First-principles data

DFT (PBEsol) run on VTa2NbO8 (Imm2) finished: volume = 11.3 Å³ per atom
DFT (PBEsol) run on Ba₃Sn₂Te₇ (I4/mmm, tetragonal), under an applied pressure of 2 GPa finished: volume = 34.3 Å³ per atom
PET-OMAD-S (machine-learned potential) run on AgCu (P4/mmm), +3% uniaxial strain along [001] finished: volume = 14.1 Å³ per atom
PET-OMat-S (machine-learned potential) run on O₄SiTi (P3̄m1, trigonal), under an applied pressure of 2 GPa finished: volume = 20.2 Å³ per atom
DFT (PBEsol) run on ordered Cd₀.₅Zn₀.₅Se (R3m, rhombohedral) finished: volume = 25.2 Å³ per atom
DFT-LDA run on rock-salt InAs (Fm-3m) finished: volume = 22.2 Å³ per atom; vs observed: InAs (F-43m): volume = 27.79 Å³/atom (diffraction)
PBE+D3(BJ) run on InTe (Fm3̄m, cubic) finished: volume = 29.5 Å³ per atom; vs observed: volume = 29.22 Å³/atom (diffraction)
PET-OMat-S (machine-learned potential) run on Cd2TeSe (P-4m2), -2.4% biaxial strain in the (110) plane finished: volume = 32.5 Å³ per atom
DFT (PBEsol) run on ordered PbS₀.₄Te₀.₆ (I4/mmm, tetragonal) finished: volume = 30.5 Å³ per atom
PET-OMat-S (machine-learned potential) run on Co₂FeNi (P2/m, monoclinic) finished: volume = 11.0 Å³ per atom
DFT (PBE) run on LaNbO₄ (P4̄m2, tetragonal) finished: volume = 12.9 Å³ per atom; vs observed: LaNbO4 (C2/c): volume = 13.95 Å³/atom (diffraction)
DFT (PBE) run on Bi2RuFeO6 (R3) finished: volume = 12.8 Å³ per atom